1. zinc-blende Si<sub>0.5</sub>Ge<sub>0.5</sub>: SCAN theoretical minimum direct energy gap 1.785 eV
2. Rb<sub>2</sub>SiBrI<sub>5</sub> (No. 107): GGA-PBEsol (remark: without LO-TO splitting) highest phonon wavenumber at q = 0 (without LO–TO splitting) 318 cm⁻¹
3. Ta<sub>2</sub>Ru<sub>2</sub>IrCo<sub>3</sub> (No. 12): MACE-MPA-0 (machine-learned potential) bulk elastic modulus 265 GPa
4. Nb<sub>2</sub>ZrCN<sub>2</sub> (No. 139), same cell size and shape as Hf<sub>2</sub>ZrCN<sub>2</sub>: GGA-PBEsol theoretical E<sub>gap</sub> 0.00 eV
5. CdInAlO<sub>4</sub> (No. 74): vdW-DF conduction-band effective mass 0.22 m_e
6. HgMgSe2 (R3m): PBE+D3(BJ) (remark: doubtful: it includes the strain energy of another functional's geometry) energy relative to the P3m1 phase 3.22 meV atom⁻¹
7. zincblende MgTe: MACE-MPA-0 (machine-learned potential) atomic volume 34.1 Å³/atom [lab value: MgTe (P63mc): volume = 32.42 Å³/atom (diffraction)]
8. AlPN<sub>2</sub> (No. 187): PBE+D2 DOS within ~0.2 eV of E<sub>F</sub> 0.384 states/eV per atom
9. MgAl<sub>2</sub>SiO<sub>6</sub> (No. 164), ε<sub>biax</sub> = +3% in the (0001) plane, all other strains zero: PBEsol+D3(BJ) orientationally averaged effective hole mass (harmonic average) 1.252 m_e, energy difference ΔE with respect to the unstrained lattice 23.57 meV atom⁻¹, ⟨σ<sub>∥</sub>⟩ (tension positive) 12.14 GPa
10. SnTiSi<sub>2</sub>O<sub>8</sub> (No. 65): MACE-MPA-0 (machine-learned potential) atomic volume 9.7 Å³/atom
11. LaAuO<sub>2</sub> (No. 166), 10 GPa: GGA-PBEsol theoretical E<sub>gap</sub> 2.32 eV
12. TiSeTe, 2D form: LDA ionization potential 5.48 eV